Computed values

* Co$_{6}$NiSi$_{7}$ (C2/m, monoclinic), V$_{\mathrm{Co}}$[0] (site 1 of 3), 28 atoms per supercell: r2SCAN meta-GGA DOS within ~0.4 eV of E$_{F}$ 0.396 states/eV per atom, spin polarisation near the Fermi level -36.35 %, net μ$_{spin}$ per cell 7.296 μB, largest on-site spin moment 0.959 μB
* V$_{3}$WMo$_{4}$ (P4/mmm, tetragonal), v$_{\mathrm{V}}$[0] (site 2 of 3), 32 atoms per supercell: r2SCAN meta-GGA mean outward displacement of first-shell atoms from the defect site -0.042 Å, displacement d$_{max}$ of the most displaced host atom 0.042 Å
* Ti$_{3}$Fe$_{5}$RuSiGe$_{2}$ (Cm, monoclinic): DFT (PBEsol) polycrystalline transverse sound velocity 4.130 km/s, θ$_{D}$ from the mean sound velocity 599.5 K
* CrMnAs (P4/nmm, tetragonal), Fe$_{\mathrm{Mn}}$, on 1 of 8 sublattice sites: DFT (PBEsol) unit cell dimension a 3.587 Å, lattice parameter c 6.054 Å, average distance from the dopant site to its 9 nearest neighbors 2.556 Å, ΔV$_{atom}$/V$_{atom}$ -0.203 %
* MoOI$_{2}$Cl$_{2}$ (P1, triclinic): r2SCAN+rVV10 (remark: doubtful: the cell and its end members may not have kept one structure) mixing enthalpy with respect to I4 MoOCl$_{4}$ and I4 MoOI$_{4}$ -0.464 meV per atom
* CoPtNi$_{2}$ (P4mm, tetragonal): DFT (PBEsol) DOS within ~0.4 eV of E$_{F}$ 1.338 states/eV per atom, spin polarisation near the Fermi level -54.04 %, largest on-site spin moment 1.802 μB
* NaRaIrH$_{6}$ (F$\bar{4}$3m, cubic), (1 1 0) surface plane, 5.6 Å thick layer: HLE17 valence band maximum below the vacuum level 5.57 eV
* ordered Ta$_{1.5}$Nb$_{0.5}$Mn, thin film exposing the (110) face, ~9 Å slab cut parallel to {110} of the cubic parent structure, with Re occupying the outermost Mn sites: DFT (PBEsol) mean distance to the closest neighbouring atom 2.645 Å, geometric thickness (center to center of the outermost atoms) 6.991 Å, substituent–host nearest-neighbor distance in the film 2.584 Å
* NaPbIrH6 (F-43m), (110) surface, 7.8 Å film: HISS valence band maximum below the vacuum level 5.54 eV
* ordered AgTe$_{0.5}$S$_{1.5}$ (Cc, monoclinic), Mn$_{\mathrm{Ag}}$ (site 1 of 2), on 1 of 12 sublattice sites: r2SCAN+rVV10 net μ$_{spin}$ per cell 4 μB, largest on-site spin moment 4.218 μB
* NbSn$_{2}$ (I4/mmm, tetragonal), (1 0 0) surface plane, 7.3 Å thick layer: r2SCAN+SOC computed E$_{g}$ 0.00 eV; vs lab value: bulk NbSn2 (Fddd): band gap = 0 eV (a metal, no gap)
* Ti$_{3}$InO (Cmcm, orthorhombic): MACE-MPA-0 (machine-learned potential) compression modulus 128 GPa